YNiAl2 (Cmcm)
functional: DFT-PBEsol
volume: 17.4 Å³/atom

pyrite-type NiSe2
functional: DFT-PBEsol
longitudinal sound speed cl: 4.96 km s⁻¹
shear wave velocity: 2.62 km s⁻¹
Debye characteristic temperature: 342 K
experiment: Debye temperature = 297 K (calorimetric, near 0 K, from T^3 law)

antifluorite Be2B
functional: LAK
bulk modulus: 150 GPa
experiment: bulk modulus = 124 GPa (298 K, adiabatic)

chalcopyrite AgAlS2 (I-42d), on the r2SCAN structure
functional: LC-ωPBE
calculated min. direct gap: 8.20 eV
experiment: band gap = 3.13 eV (single crystal, room-temperature gap)

BaSm2ZnO5 (#62)
functional: DFT-PBE
remark: 4f levels left out
calculated min. direct gap: 3.02 eV

Rb2Zn3(SeO3)4 (#14)
functional: DFT (r2SCAN)
cohesive energy E_coh: 3.70 eV per atom

ScCl3 (#148)
functional: HSEsol
calculated energy gap: 5.42 eV

Tl6SeI4 (P4/mnc)
functional: HSE06, corrected for spin-orbit coupling
calculated energy gap: 2.00 eV
experiment: band gap = 1.86 eV (single crystal, indirect)

BaEu2ZnO5 (Pnma)
functional: PBE+D3
site-resolved spin magnetic moment of Eu: 6.02 Bohr magnetons

D024 TiNi3
functional: revPBE+D3
bulk modulus: 219 GPa

Ba6Al4(B6O13)(B6O14)(BO3)2 (P-1)
functional: BLYP
E_form: -2.90 eV per atom

LaSbS2Br2 (#14)
functional: vdW-DF-cx
volume: 27.3 Å³/atom
experiment: volume = 28.48 Å³/atom (diffraction)